{"formula": "SrHfNb₂O₈ (strontium hafnium niobium oxide)", "sg": "P3̄m1", "xc": "r2SCAN", "volume [Å³/atom]": 17.0}
{"formula": "PdFeOTe", "sg": "P4/nmm", "case": "at 4.5 GPa", "xc": "mBEEF", "remark": "doubtful: it relaxed to a cell whose proportions differ from the given one's by over 8%", "volume [Å³/atom]": 16.2}
{"formula": "Ag₂CdZrS₄ (silver cadmium zirconium sulfide)", "sg": "I4̄2m", "case": "under biaxial strain of -1% in the (100) plane", "xc": "mBEEF", "volume [Å³/atom]": 25.0}
{"formula": "Ni8Sn", "sg": "I4/mmm", "case": "-1.5% biaxial strain in the (001) plane", "xc": "PBEsol", "volume [Å³/atom]": 11.1}
{"formula": "Li₂CdSiSeSTe₂", "sg": "Cm", "xc": "PBEsol", "volume [Å³/atom]": 25.4}
{"formula": "intermetallic TaMnIrAl", "sg": "F4̄3m", "case": "uniaxial [111] strain of -0.75%", "xc": "LAK", "volume [Å³/atom]": 14.3}
{"formula": "KAuTe (potassium gold telluride)", "sg": "F4̄3m", "lab value": "KAuTe (P63/mmc): volume = 30.36 Å³/atom (diffraction)", "xc": "HSEsol", "volume [Å³/atom]": 28.3}
{"formula": "In₂Al₅P₃As₄", "sg": "R3m", "xc": "LDA", "volume [Å³/atom]": 22.7}
{"formula": "ordered InSe₀.₇₅S₀.₂₅", "sg": "R3m", "case": "uniaxial [112̄0] strain of -1%", "xc": "r²SCAN+D3(BJ)-ATM", "volume [Å³/atom]": 28.8}
{"formula": "B33 ZrNi", "sg": "Cmcm", "lab value": "volume = 16.65 Å³/atom (diffraction)", "xc": "PBEsol", "volume [Å³/atom]": 16.2}
{"formula": "hexagonal ZnTe", "sg": "P6₃mc", "lab value": "volume = 27.59 Å³/atom (diffraction)", "xc": "MS0", "volume [Å³/atom]": 28.4}
{"formula": "PF₅", "sg": "P6₃/mmc", "xc": "vdW-DF2", "volume [Å³/atom]": 12.3}
{"formula": "half-Heusler TiPdGe", "lab value": "TiPdGe (P-62m): volume = 15.52 Å³/atom (293 K, diffraction)", "xc": "r²SCAN0", "volume [Å³/atom]": 16.9}
{"formula": "trirutile ZnTa₂O₆", "case": "uniaxial [001] strain of +1.5%", "lab value": "unstrained ZnTa2O6 (Pbcn): volume = 11.32 Å³/atom (diffraction)", "xc": "MACE-MPA-0 (machine-learned potential)", "volume [Å³/atom]": 11.9}
{"formula": "intermetallic Ir₄Ru", "sg": "I4/m", "xc": "SCAN+rVV10", "volume [Å³/atom]": 13.5}
{"formula": "Cu₃VS₃Se", "sg": "R3m", "case": "uniaxial [112̄0] strain of -0.75%", "xc": "B3LYP", "volume [Å³/atom]": 22.1}